Ir3NiCu2 in P4mm by BLYP => electronic DOS in a window of about ±0.2 eV centered on the Fermi energy 0.978 states/eV per atom
VRh in Cmmm, -3% biaxial strain in the (001) plane, other dimensions held by WC => electronic DOS in a window of about ±0.2 eV centered on the Fermi energy 0.704 states/eV per atom, average Fermi velocity 2.802 10⁵ m/s
CoGeO3 in Cmcm by vdW-DF-cx (remark: not the ground state) => electronic DOS in a window of about ±0.2 eV centered on the Fermi energy 0.507 states/eV per atom, electron spin polarization in an energy window around E_F -100 %, max. atomic spin moment m_s 2.545 μ_B [measured: CoGeO3 (C2/c): ordered moment 2.86 μB (single crystal, for Co, 3 K, single-crystal neutron diffraction)]
Ag2CeN2 in P-3m1 by DFT (LDA) => electronic DOS in a window of about ±0.2 eV centered on the Fermi energy 0.201 states/eV per atom